Calculated properties

RbTcN2 in I-42d, no. 122 was studied in r2SCAN+rVV10, where its enthalpy of formation equals -0.33 eV/atom.
Within r²SCAN, GaAlO3 in R-3, no. 148 is found to have a B0 of 245 GPa.
Sr2PdO3 in Immm, no. 71 was studied in r2SCAN+rVV10, where its mean atomic volume equals 14.9 A^3/atom. In the lab, Sr2PdO3 (Immm) shows a volume of 15.10 Å³/atom (diffraction).
Within HSE06, BaSc2ZrSe6 in R-3, no. 148 is found to have a calculated Eg^dir of 2.48 eV.
Within r²SCAN, K3TlO3 in C2/m is found to have an enthalpy of formation of -1.23 eV/atom.
IrO(OH) in Pmn2_1, no. 31 was studied in r2SCAN+D4, where its magnetic moment per atom equals 0.00 μB/atom.
VCo6Be16 in Fd-3m, no. 227 was studied in r²SCAN (remark: the magnetic order is undecided), where its magnetic moment per atom equals 0.26 μB/atom.
Within PBEsol, fully quasi-harmonic, PtCu3Zn4 in I4/mmm, no. 139 is found to have an average linear CTE at room temperature from full quasi-harmonic PBEsol calculations of 16.4 ppm/K.